{"compound": "B2 ruthenium monoaluminide", "space_group": "Pm-3m", "system": "-4.5% strain along the [001] axis, no transverse cell relaxation", "method": "DFT (LDA)", "computed E_g [eV]": 0.00, "measured": "unstrained RuAl (Pm-3m): band gap = 0 eV (metallic, no gap)"}
{"compound": "InAl3As4", "space_group": "P-43m", "method": "DFT-PBE", "electron effective mass [mₑ]": 0.09}
{"compound": "D022 titanium trialuminide", "system": "biaxially strained by -1.5% in the (001) plane", "method": "EAM (force field)", "remark": "doubtful: it relaxed to a cell whose proportions differ from the given one's by over 8%", "E_strain [meV/atom]": 3.948, "mean in-plane stress σ_∥ (positive = tensile) [GPa]": -2.617}
{"compound": "H12CrP4Cl2I", "space_group": "C2/m", "method": "PET-OMat-S (machine-learned potential)", "shear modulus (VRH average) [GPa]": 2.12, "E_VRH [GPa]": 5.59, "polycrystalline Poisson's ratio ν (Hill average)": 0.317, "v_L (polycrystal) [km/s]": 2.217, "polycrystalline shear wave velocity [km/s]": 1.149, "θ_D from elastic constants [K]": 141.2}
{"compound": "YAlO3", "space_group": "P3m1", "method": "SevenNet-0 (machine-learned potential)", "volume [Å³/atom]": 12.8, "measured": "YAlO3 (P63/mmc): volume = 12.34 Å³/atom (diffraction)"}
{"compound": "AlIr3", "space_group": "Pm-3m", "method": "DFT-PBEsol", "average DOS within approximately ±0.2 eV of the Fermi level [states/eV per atom]": 1.019, "mean carrier speed at the Fermi energy [10⁵ m/s]": 3.416}
{"compound": "FeCo2CSn", "space_group": "P4/mmm", "system": "+1.5% biaxial strain in the (001) plane", "method": "DFT-r2SCAN", "average DOS within approximately ±0.2 eV of the Fermi level [states/eV per atom]": 0.370, "spin polarization around the Fermi energy [%]": -27.10, "maximum local spin moment [μ_B]": 2.231}
{"compound": "SnIn3Ag3Sb", "space_group": "Pmm2", "system": "+2.4% strain applied along the [010] axis", "method": "DFT-PBEsol", "lattice constant a [Å]": 4.364, "lattice parameter b [Å]": 6.112, "lattice parameter c [Å]": 6.946, "ρ [g cm⁻³]": 8.143, "average distance from each atom to its closest neighbor [Å]": 2.895, "minimum distance from Ag to its nearest neighbors [Å]": 2.823}
{"compound": "zirconium disulphide (ZrS2)", "system": "free-standing 2D crystal, uniaxially strained in-plane by +4.8%, normal to a shortest lattice vector", "method": "DFT (LDA)", "CBM depth below vacuum [eV]": 5.42}
{"compound": "V3SbF12", "space_group": "Im-3m", "method": "DFT-r2SCAN", "maximum local spin moment [μ_B]": 1.870}
{"compound": "SnCuLi", "space_group": "P63/mmc", "method": "MACE-MPA-0 (machine-learned potential)", "lowest Γ-point phonon frequency excluding acoustic modes (imaginary reported as negative) [cm-1]": 34.77}
{"compound": "V10Lu9Ge10", "space_group": "Immm", "method": "DFT-PBE", "formation enthalpy [eV per atom]": -0.47}
{"compound": "CaPbHfTiO6", "space_group": "P-42c", "method": "DFT-PBE", "energy relative to the ordered I-4 structure [meV/atom]": 8.318}
{"compound": "NbV2TiSi8", "space_group": "Pmm2", "method": "DFT-PBE", "volume [Å³/atom]": 13.9}
{"compound": "GeSiN2O", "space_group": "Cc", "system": "biaxially strained by +1% in the (100) plane", "method": "DFT-PBE", "lattice constant a [Å]": 9.173, "lattice parameter b [Å]": 5.745, "lattice parameter c [Å]": 5.080, "ρ [g cm⁻³]": 3.591, "average distance from each atom to its closest neighbor [Å]": 1.709, "minimum distance from O to its nearest neighbors [Å]": 1.637}
{"compound": "B2AsSb", "space_group": "P3m1", "system": "biaxially strained by -0.8% in the (0001) plane", "method": "DFT-PBEsol", "computed E_g [eV]": 0.49}
{"compound": "Bi2S2Te", "space_group": "I4/mmm", "system": "P = 2 GPa", "method": "SCAN", "remark": "doubtful", "average DOS within approximately ±0.2 eV of the Fermi level [states/eV per atom]": 0.087}
{"compound": "Bi2Sn6AuPd", "space_group": "P2", "system": "biaxially strained by -2.4% in the (100) plane", "method": "LAK", "remark": "doubtful", "average DOS within approximately ±0.2 eV of the Fermi level [states/eV per atom]": 0.367}
{"compound": "B2 TiZn", "space_group": "Pm-3m", "method": "SevenNet-0 (machine-learned potential)", "remark": "without LO-TO splitting", "highest optical phonon frequency at Γ [cm-1]": 215}
{"compound": "spinel MgGa2O4", "space_group": "Fd-3m", "system": "-3% biaxial strain in the (001) plane", "method": "DFT-PBEsol", "E_strain [meV/atom]": 13.29, "mean in-plane stress σ_∥ (positive = tensile) [GPa]": -6.838}
{"compound": "tantalum(IV) telluride (TaTe2)", "space_group": "R-3m", "method": "PBE+D3(BJ)", "volume [Å³/atom]": 25.9, "measured": "TaTe2 (C2/m): volume = 26.32 Å³/atom (diffraction)"}
{"compound": "Ag3Co", "space_group": "Cmmm", "method": "DFT-PBEsol", "formation enthalpy [eV per atom]": 0.30}
{"compound": "MoSeTe", "space_group": "P63mc", "system": "biaxially strained by -1.6% in the (0001) plane", "method": "PBE+D3(BJ)", "lattice strain Δd/d_0 of the (0001) planes [%]": 0.701}
{"compound": "ordered In0.25Al0.75N", "space_group": "Pm", "system": "biaxially strained by +4.5% in the (001) plane", "method": "DFT-PBE", "electron effective mass [mₑ]": 0.20}
{"compound": "rock-salt columbium carbide", "method": "DFT-PBEsol", "average DOS within approximately ±0.2 eV of the Fermi level [states/eV per atom]": 0.358, "mean carrier speed at the Fermi energy [10⁵ m/s]": 8.244, "shear modulus (VRH average) [GPa]": 215.0, "E_VRH [GPa]": 527.6, "elastic modulus C11 [GPa]": 714.9, "elastic modulus C12 [GPa]": 125.6, "measured": "shear modulus = 167 GPa (average shear modulus), Young's modulus = 580 GPa, C11 = 620 GPa (rock salt, single crystal), C12 = 200 GPa (rock salt, single crystal)"}
{"compound": "tantalum(V) chloride (TaCl5)", "space_group": "P21/c", "method": "DFT-HSE06", "computed E_g [eV]": 3.91}
{"compound": "fcc aluminium", "system": "P = 1.5 GPa", "method": "AM05", "average DOS within approximately ±0.2 eV of the Fermi level [states/eV per atom]": 0.373, "mean carrier speed at the Fermi energy [10⁵ m/s]": 14.74}
{"compound": "FeLaCa2O6", "space_group": "R-3", "system": "biaxially strained by -2.4% in the (0001) plane", "method": "PET-OMat-S (machine-learned potential)", "volume [Å³/atom]": 13.2}
{"compound": "orthorhombic barium metatitanate", "system": "biaxially strained by +1% in the (001) plane", "method": "GW (G0W0 from PBE)", "computed E_g [eV]": 3.65, "measured": "unstrained BaTiO3 (tetragonal, P4mm): band gap = 3.2 eV"}
{"compound": "scandium orthoaluminate (ScAlO3)", "space_group": "R3c", "system": "P = 2.5 GPa", "method": "DFT (LDA)", "computed smallest direct gap [eV]": 4.863}
{"compound": "VMnNaF6", "space_group": "P42nm", "method": "HSEsol", "magnetization M [μB/atom]": 0.78}
{"compound": "HgLiB2", "space_group": "P-6m2", "system": "P = 6 GPa", "method": "DFT-PBE", "volume [Å³/atom]": 12.6}